With SCAN, we obtain for tetragonal Y3InPN3 in P4/mmm (remark: doubtful: it includes the strain energy of another functional's geometry) a ΔE_f of -1.18 eV atom⁻¹.

Calculations on trigonal K9Te3H2F in P-3m1 with GGA-PBEsol yield a ΔE_f of -1.04 eV atom⁻¹.

Calculations on marcasite-type nickel diantimonide with LDA yield a ΔE_f of -0.15 eV atom⁻¹. Experiment gives NiSb2 (Pnnm) a formation enthalpy of -74.1 kJ/mol (ε).

With LDA, we obtain for Li2BiNbO6 in R-3 a ΔE_f of -2.24 eV atom⁻¹.

Calculations on monoclinic TaVNb2O10 in Pm with TPSS (remark: doubtful: it includes the strain energy of another functional's geometry) yield a ΔE_f of -2.53 eV atom⁻¹.

With optB88-vdW, we obtain for tetragonal NbRh in P4/mmm (remark: doubtful: it includes the strain energy of another functional's geometry) a ΔE_f of -0.38 eV atom⁻¹.

With GGA-PBEsol, we obtain for hexagonal YGa2 in P6/mmm (remark: doubtful: it includes the strain energy of another functional's geometry) a ΔE_f of -0.71 eV atom⁻¹. In experiments on YGa2 (P6/mmm), the formation enthalpy is -204.3 kJ/mol (powder, high-temperature direct synthesis calorimetry).

Calculations on HfZrTi2O8 in P1 with MACE-MPA-0 (machine-learned potential) yield a ΔE_f of -3.39 eV atom⁻¹.

With PET-OMat-S (machine-learned potential), we obtain for monoclinic SnGe4Se2Te3 in Cm a ΔE_f of -0.18 eV atom⁻¹.

Calculations on GeC3Si12 in Pm with GGA-PBEsol yield a ΔE_f of 0.25 eV atom⁻¹.

Calculations on trigonal TiSn2SiO8 in P3m1 with WC (remark: doubtful: it includes the strain energy of another functional's geometry) yield a ΔE_f of -2.05 eV atom⁻¹.

Calculations on rhombohedral ZrTiCS in R3m with vdW-DF-cx (remark: doubtful: it includes the strain energy of another functional's geometry) yield a ΔE_f of -1.45 eV atom⁻¹.

Calculations on monoclinic Sn3Si5C4 in Pm with GGA-PBEsol yield a ΔE_f of 0.59 eV atom⁻¹.

Calculations on Ga3AsN2 in I-4m2 with MACE-MPA-0 (machine-learned potential) (remark: doubtful: it relaxed to a cell whose proportions differ from the given one's by over 8%) yield a ΔE_f of -0.23 eV atom⁻¹.

With GGA-PBEsol, we obtain for RuNiSi2 in P4/mmm a ΔE_f of -0.53 eV atom⁻¹.

With PBE+D3(BJ), we obtain for an isolated sheet of rhombohedral Sc2Te3 (scandium(III) telluride) in R-3m (1 layer) a ΔE_f of -1.10 eV atom⁻¹.

Calculations on orthorhombic LaTiSi2 in Pmc21 with PET-MAD-S 1.6 (machine-learned potential) yield a ΔE_f of -0.54 eV atom⁻¹.

With r²SCAN, we obtain for monoclinic InGa2Al3Sb6 in C2 (remark: doubtful: it includes the strain energy of another functional's geometry) a ΔE_f of -0.23 eV atom⁻¹.

With GGA-PBE, we obtain for rhombohedral Mg2HgZn2Te5 in R3m a ΔE_f of -0.55 eV atom⁻¹.

Calculations on Nb4C3N in Pm-3m with PET-OMat-S (machine-learned potential) yield a ΔE_f of -0.63 eV atom⁻¹.

With GGA-PBEsol, we obtain for trigonal CsRb3IrCuC4 in P3m1 a ΔE_f of 0.24 eV atom⁻¹.

With PET-OMAD-S (machine-learned potential), we obtain for monoclinic Ga6Al2AsP5Sb2 in Pm a ΔE_f of -0.31 eV atom⁻¹.

With r2SCAN+D3(BJ), we obtain for triclinic H5AsP2O10 in P-1 a ΔE_f of -1.64 eV atom⁻¹.

Calculations on trigonal HgCd2S2Se in P3m1 with GGA-PBEsol yield a ΔE_f of -0.47 eV atom⁻¹.

With GGA-PBEsol, we obtain for GeSi2C2Sn in P3m1 (remark: doubtful: it includes the strain energy of another functional's geometry) a ΔE_f of 0.40 eV atom⁻¹.

Calculations on hexagonal NiCu in P-6m2 with SevenNet-l3i5 (machine-learned potential) yield a ΔE_f of 0.02 eV atom⁻¹.

Calculations on triclinic CsRbSn4Cl5Br5 in P1 with LDA yield a ΔE_f of -1.41 eV atom⁻¹.

Calculations on monoclinic W2Pt4NiSi5 in Pm with r²SCAN yield a ΔE_f of -0.40 eV atom⁻¹.

With SevenNet-0 (machine-learned potential), we obtain for monoclinic CaMgO4 in P21/c a ΔE_f of -1.77 eV atom⁻¹.

Calculations on tetragonal BiVO4 (bismuth vanadate) in P4/nbm with GGA-PBEsol yield a ΔE_f of -2.00 eV atom⁻¹.

With SevenNet-0 (machine-learned potential), we obtain for Mg6Zn3CdO10 in Pm a ΔE_f of -2.12 eV atom⁻¹.

With PBEsol+D3(BJ), we obtain for beta-strontium disilicide in I41/amd (remark: doubtful: it includes the strain energy of another functional's geometry) a ΔE_f of -0.49 eV atom⁻¹. When it is measured, the formation enthalpy is -0.4177 eV/atom (298 K, Knudsen effusion mass spectrometry and weight loss).